Calculations on LiVTe2 in P63/mmc with DFT-HSE06 (remark: without LO-TO splitting) yield a top optical phonon of 346 cm-1.
With DFT-PBEsol, we obtain for ordered LiSn0.5Ge0.5S2 in I-42m (remark: without LO-TO splitting) a top optical phonon of 406 cm-1.
With DFT-PBEsol, we obtain for beta-MoNi4 (remark: without LO-TO splitting) a top optical phonon of 264 cm-1.
With SOGGA, we obtain for Ba2CN2BrI in Cm (under an applied pressure of 3 GPa) (remark: without LO-TO splitting) a top optical phonon of 2040 cm-1.
Experiment gives unstrained SiC (3-layer polytype, F-43m) a highest zone-centre phonon of 795 cm⁻¹ (Raman). With DFT-HSE06, we obtain for silicon carbide (SiC) in C2/m (-2.4% [100] uniaxial strain) (remark: without LO-TO splitting) a top optical phonon of 1026 cm-1.
Calculations on NbAu4 in I4/m with DFT-r2SCAN (remark: without LO-TO splitting) yield a top optical phonon of 158 cm-1.
Calculations on VRh in Pm-3m with DFT-r2SCAN (remark: without LO-TO splitting) yield a top optical phonon of 183 cm-1.
With DFT-HSE06, we obtain for Ga5AlAs2Sb4 in P3m1 (at the lattice parameters of Ga5AlP2Sb4) (remark: without LO-TO splitting) a top optical phonon of 354 cm-1.
Calculations on Pb2GaNbO6 in I4/m with MACE-MPA-0+D3(BJ) (machine-learned potential) (remark: without LO-TO splitting) yield a top optical phonon of 764 cm-1.
Calculations on Mn3ZnC in Pm-3m (+2.4% (110) biaxial strain, out-of-plane dimension fixed) with DFT-PBEsol (remark: without LO-TO splitting) yield a top optical phonon of 716 cm-1.
With DFT-PBEsol, we obtain for HfRhPdZn in I-4m2 (remark: without LO-TO splitting) a top optical phonon of 187 cm-1.
Calculations on ordered Sn0.25Si0.75 in P3m1 with DFT-PBEsol (remark: without LO-TO splitting) yield a top optical phonon of 464 cm-1.
Calculations on HgCd2Sn2Te5 in Imm2 with DFT-r2SCAN (remark: without LO-TO splitting) yield a top optical phonon of 116 cm-1.
Calculations on CdPbSSe in P-6m2 with DFT (LDA) (remark: without LO-TO splitting) yield a top optical phonon of 234 cm-1.
Calculations on ordered ZnS0.4Se0.4Te0.2 in R3m with PET-MAD-S 1.6 (machine-learned potential) (remark: without LO-TO splitting) yield a top optical phonon of 328 cm-1.
Calculations on Ti2MoGa in P4/mmm with PET-OMat-S (machine-learned potential) (remark: without LO-TO splitting) yield a top optical phonon of 289 cm-1.
With DFT-HSE06, we obtain for silver gallium telluride (AgGaTe2) in I-42d (biaxial ε_∥ = -1.5%, (110) plane) (remark: without LO-TO splitting) a top optical phonon of 210 cm-1.
With DFT-r2SCAN, we obtain for Al2NP in Pmc21 (remark: without LO-TO splitting) a top optical phonon of 673 cm-1.
Calculations on ScZrW4 in F-43m (biaxial ε_∥ = -1.5%, (111) plane) with DFT-HSE06 (remark: without LO-TO splitting) yield a top optical phonon of 263 cm-1.
Calculations on Ta2W3Mn in R-3m with DFT-r2SCAN (remark: without LO-TO splitting) yield a top optical phonon of 358 cm-1.
Calculations on titanium(II) sulfide (TiS) in P63/mmc (-2.4% [1-100] uniaxial strain) with DFT-HSE06 (remark: without LO-TO splitting) yield a top optical phonon of 358 cm-1.
Calculations on osmium(VIII) oxide (OsO4) in I-42m (under an applied pressure of 6 GPa) with HSE06+D3 (remark: without LO-TO splitting) yield a top optical phonon of 1078 cm-1.
With DFT-PBEsol, we obtain for ordered Hg0.5Zn0.5O in C222 (remark: without LO-TO splitting) a top optical phonon of 508 cm-1.
Calculations on BaAg3Pb in I4mm with PET-OMAD-S (machine-learned potential) (remark: without LO-TO splitting) yield a top optical phonon of 146 cm-1.